Simulation summary

Crystal & Space group & Case & Theory & Remark & Calculated band gap [eV] & observed \\
\hline
cubic CsMgCl$_{3}$ & #221 & constrained to the CsCdCl$_{3}$ lattice & DFT-HSE06 & - & 4.88 & unstrained CsMgCl3 (P63/mmc): band gap 8.5 eV \\
tetragonal BeCuAgGeS$_{4}$ & #82 & - & HISS+SOC & - & 2.08 & - \\
rhombohedral MgZnO$_{2}$ & #160 & uniaxially strained by -4.5% along [11$\bar{2}$0], zero transverse strain & DFT-HSE06 & - & 3.42 & MgZnO2 (alloy, P63mc): band gap 4.5 eV (film) \\
ZrAuCd2 & P4/mmm & on the lattice of ZrAuIn2 & OFR2 & - & 0.00 & - \\
cubic Ta$_{3}$CrRu$_{4}$ & #229 & constrained to the V$_{3}$CrRu$_{4}$ lattice & WC & - & 0.00 & - \\
monoclinic Zr$_{2}$FeGe & #11 & - & HSEsol & doubtful: it relaxed to a cell whose proportions differ from the given one's by over 8% & 0.00 & - \\
chalcopyrite CdSnAs$_{2}$ & #122 & biaxially strained by -0.5% in the (100) plane & DFT-HSE06 & - & 0.29 & unstrained CdSnAs2 (chalcopyrite, I-42d): band gap 0.23 eV (infrared absorption) \\
trigonal Ta$_{4}$Zr$_{2}$C$_{3}$ & #156 & - & HSE12s+SOC & - & 0.00 & - \\
rhombohedral SnSi$_{3}$ & #160 & biaxially strained by +1.6% in the (0001) plane & rSCAN & - & 0.44 & - \\
monoclinic Ag$_{2}$PbBr$_{4}$ & #12 & biaxially strained by +0.75% in the (010) plane & DFT-HSE06 & doubtful: the k-points may have missed a band edge, or a crossing of bands & 3.49 & - \\
monoclinic KNaAg$_{2}$C$_{4}$N$_{4}$ & #10 & P = 2 GPa & PBE0 & - & 4.89 & - \\
monoclinic TiTaCu$_{2}$ & #10 & - & OFR2 & - & 0.00 & - \\
rhombohedral CaCdBr$_{2}$ & #166 & - & AM05 & - & 1.77 & - \\
trigonal Hf$_{2}$TiRh$_{9}$ & #164 & - & DFT-HSE06 & - & 0.00 & - \\
rock-salt MgO & - & ε_[001] = -2%, uniaxial & GW (G₀W₀@HSE06) & - & 8.29 & unstrained MgO (rock salt, Fm-3m): band gap 7.7 eV \\
alpha-PbO2-type GeO$_{2}$ & - & - & revM06 & - & 6.41 & GeO2 (amorphous): optical gap 5.63 eV \\
BrCl & Cmcm & - & TASK & - & 2.10 & - \\
orthorhombic GeSi$_{5}$ & #44 & - & DFT-HSE06 & - & 1.12 & - \\
trigonal AgTlGeF$_{6}$ & #149 & biaxially strained by -3% in the (0001) plane & mBJ & - & 4.77 & - \\
IrRh & P4/mmm & - & r2SCAN+rVV10 & - & 0.00 & - \\
hexagonal Hf$_{2}$S & #194 & biaxially strained by +1.2% in the (10$\bar{1}$0) plane & DFT (LDA) & - & 0.00 & - \\
tetragonal MgLaAgSi$_{2}$ & #119 & - & r2SCAN+rVV10 & - & 0.00 & - \\
cubic InGa$_{3}$N$_{4}$ & #215 & - & r2SCAN+rVV10 & - & 1.31 & InGa3N4 (alloy, P63mc): band gap 2.55 eV (film, 105 nm, 295 K, optical transmission) \\
beta-Li$_{3}$N & - & - & B1WC & - & 2.36 & Li3N (P6/mmm): band gap 2.2 eV (300 K) \\